Compound	Symmetry	Functional	Remark	Total magnetic moment per atom [μB per atom]	experiment
orthorhombic Ni3(BO3)2 (nickel orthoborate)	Pnnm, #58	PBE0	in its own antiferromagnetic order	0.00	-
CeB6	Pm-3m	revPBE	in its own antiferromagnetic order	0.00	-
monoclinic V2NaO4	C2/c, #15	revPBE+D3	in its own antiferromagnetic order	0.00	-
tetragonal MnNa2Ge2Se6	I4/mcm, #140	GGA-PBE	in its own antiferromagnetic order	0.00	-
monoclinic FeK2Ge3Se8	P21, #4	r²SCAN+D4	in its own antiferromagnetic order	0.00	-
orthorhombic LiCuVO4 (lithium copper vanadate)	Imma, #74	revPBE	it relaxed far from the starting structure; in its own antiferromagnetic order	0.00	saturation moment per atom = 0.1643 μB (single crystal, in a saturating field, along c, 1.3 K, pulsed-field magnetisation)
α-Fe2O3	R-3c	vdW-DF-cx	in its own antiferromagnetic order	0.00	saturation moment per atom = 0.002 μB (α (hematite), in a saturating field, along perpendicular to [111], weak ferromagnetic moment of canted antiferromagnet)
GdAgGe	P-62m	LDA	in its own antiferromagnetic order	0.00	-
B20 iron germanide	P213, #198	B3LYP	in its own antiferromagnetic order	0.00	saturation moment per atom = 0.5 μB (cubic B20)
tetragonal NiTa2O6 (nickel tantalate)	P42/mnm, #136	PBE+D3	in its own antiferromagnetic order	0.00	-
orthorhombic GdScO3 (gadolinium scandate)	Pnma, #62	RPBE	in its own antiferromagnetic order	0.00	-
tetragonal Pd2EuSi2	I4/mmm, #139	GGA-PBE	in its own antiferromagnetic order	0.00	-
cubic PdMn	Pm-3m, #221	B3LYP	in its own antiferromagnetic order	0.00	-
spinel cadmium chromite	-	GGA-PBEsol	in its own antiferromagnetic order	0.00	-
spinel cadmium ferrite	Fd-3m, #227	PBE+D3	in its own antiferromagnetic order	0.00	-
cubic EuBa2SbO6	Fm-3m, #225	r²SCAN+rVV10	-	0.60	-
rhombohedral Ba3Cr2O8 (barium chromate(V))	R-3m, #166	r²SCAN+D4	in its own antiferromagnetic order	0.00	-
frohbergite (iron ditelluride)	-	LDA	-	0.00	-
ilmenite-type cobalt titanate	-	vdW-DF2	in its own antiferromagnetic order	0.00	-
orthorhombic MnNb2O6 (manganese niobate)	Pbcn, #60	r²SCAN0	in its own antiferromagnetic order	0.00	-
perovskite YTiO3	Pnma	r²SCAN+U	-	0.20	saturation moment per atom = 0.16 μB (orthorhombic GdFeO3-type perovskite, single crystal, magnetometry)
Fe3Al	Fm-3m	B3LYP	-	2.03	saturation moment per atom = 1.3 μB
tetragonal Co2B (dicobalt boride)	I4/mcm, #140	BEEF-vdW	-	0.78	saturation moment per atom = 0.507 μB (printed per 3d atom)
marcasite-type FeSe2	Pnnm	GGA-PBE	-	0.00	-